Calculated properties

- Be2SSe in P-4m2, at 1.5 GPa: SOGGA calculated smallest direct gap 2.389 eV
- w-AlN, +1.5% shear strain between [0001] and [1-100]: GGA-PBEsol lowest optical phonon at the zone centre (negative if imaginary) 235.3 cm⁻¹, mean lattice thermal conductivity at 300 K 307.1 W/(m K), lattice thermal conductivity across the c axis at 300 K 319.1 W/(m K), lattice thermal conductivity along the c axis at 300 K 282.9 W/(m K), mean lattice thermal conductivity at 300 K with a single isotope of each element 307.4 W/(m K) [experiment: unstrained AlN (P63mc): thermal conductivity = 180 W/(m K) (substrate ceramic), thermal conductivity = 170 W/(m K) (packaging material), thermal conductivity = 170 W/(m K) (manufacturer's data)]
- RuGe2 in C2/m, #12: WC density of states within about 0.2 eV of the Fermi level 0.240 states/eV per atom
- Zn2Cd2CaTe5 in R3m, #160, +1.5% uniaxial strain along [0001]: r²SCAN lowest optical phonon at the zone centre (negative if imaginary) 13.21 cm⁻¹
- Zr6Ge2Al in P-62m, #189: GGA-PBEsol elastic constant C44 68.54 GPa, Poisson's ratio (Hill average) 0.301, longitudinal speed of sound in a polycrystal 5.386 km/s, transverse speed of sound in a polycrystal 2.873 km/s, elastic Debye temperature 351.8 K
- RhMo3Ti4 in Pmmm, #47: r²SCAN density of states within about 0.2 eV of the Fermi level 1.153 states/eV per atom
- half-Heusler PtYSb: GW (G0W0 from PBE) calculated smallest direct gap 0.689 eV [experiment: band gap = 0.16 eV (high-temperature resistivity)]
- AlIrRuHf in F-43m, #216: HSE calculated smallest direct gap 0.648 eV
- Fe3Se in Cmcm, #63: HSE calculated band gap 0.00 eV
- Ti3FeIrGa3 in P-6: SevenNet-l3i5 (machine-learned potential) volume 14.9 Å³/atom
- ordered In0.4Al0.6N in R3m, #160: r²SCAN density 5.098 g/cm³, mean distance to the nearest neighbour 1.929 Å, lattice constant a 3.256 Å, lattice constant c 40.51 Å, mean distance from the N site to its 4 nearest neighbours 2.009 Å
- GaIn3PAs3 in R3m, #160: GGA-PBEsol lattice constant a 4.191 Å, lattice constant c 41.27 Å, density 5.314 g/cm³, mean distance to the nearest neighbour 2.545 Å
- GaInV4C2 in P-6m2, #187: HSE03 density of states within about 0.2 eV of the Fermi level 0.477 states/eV per atom
- LaIrGe2Sn in I4mm: r²SCAN volume 21.7 Å³/atom
- WMoSe2Te2 in P-6m2, #187: r2SCAN+rVV10 elastic constant C33 46.35 GPa, elastic constant C44 17.01 GPa, Poisson's ratio (Hill average) 0.202
- TiW2Al in Imm2, #44: r²SCAN lattice constant a 3.284 Å, lattice constant b 4.420 Å, lattice constant c 8.719 Å, density 11.61 g/cm³, mean distance to the nearest neighbour 2.658 Å, mean distance from Al to its 14 nearest neighbours 2.927 Å
- Ga3PAsSb in C222_1, #20: PET-OMAD-S (machine-learned potential) volume 23.5 Å³/atom
- CaSrNCl in P6_3mc, #186: MGGAC calculated smallest direct gap 2.756 eV
- ordered AlP0.4As0.6 in I-4m2, #119, at 3 GPa: r²SCAN volume 21.2 Å³/atom
- Mo3Ti3Si4 in Amm2, #38: GGA-PBEsol density of states within about 0.2 eV of the Fermi level 0.730 states/eV per atom, shear modulus (Hill average) 117.9 GPa, Young's modulus (Hill average) 295.1 GPa, Poisson's ratio (Hill average) 0.251, longitudinal speed of sound in a polycrystal 7.512 km/s, transverse speed of sound in a polycrystal 4.329 km/s
- Pb5SnPt6 in R32, #155: GGA-PBEsol (remark: without LO-TO splitting) highest zone-center phonon 173 cm-1
- MgNaRbO2 in C2/c, #15: HSE (remark: without LO-TO splitting) highest zone-center phonon 568 cm-1
- CaZnGa2 in Cmcm: GGA-PBEsol (remark: without LO-TO splitting) highest zone-center phonon 219 cm-1
- ordered GaTe0.5S0.5 in R3m, #160, at 1 GPa: LDA+SOC calculated band gap 0.37 eV
- Ru2NbV3 in P4/mmm, #123: LDA formation energy -0.18 eV/atom
- PtRuMoTa in Pmmm, #47: WC formation energy -0.37 eV/atom
- Ta2Hf2C3 in I4/mmm, #139: LDA calculated band gap 0.00 eV
- HfRhBi in F-43m: GGA-PBEsol elastic constant C44 55.23 GPa, Poisson's ratio (Hill average) 0.324, longitudinal speed of sound in a polycrystal 4.099 km/s, transverse speed of sound in a polycrystal 2.094 km/s, elastic Debye temperature 252.1 K
- CdZn3S2Te2 in Pm: PET-MAD-S 1.6 (machine-learned potential) (remark: without LO-TO splitting) highest zone-center phonon 292 cm-1
- ZrTi4C4 in I4/m, #87: MACE-MPA-0 (machine-learned potential) elastic constant C44 134.2 GPa, Poisson's ratio (Hill average) 0.229, longitudinal speed of sound in a polycrystal 8.876 km/s, transverse speed of sound in a polycrystal 5.264 km/s, elastic Debye temperature 760.8 K
- SnSi5 in Imm2, #44: LDA (remark: doubtful: it includes the strain energy of another functional's geometry) formation energy 0.07 eV/atom
- Pt2EuSrGe6 in Amm2, #38: PET-OMat-S (machine-learned potential) shear modulus (Hill average) 31.49 GPa, Young's modulus (Hill average) 83.58 GPa, Poisson's ratio (Hill average) 0.327, longitudinal speed of sound in a polycrystal 3.800 km/s, transverse speed of sound in a polycrystal 1.926 km/s, elastic Debye temperature 233.6 K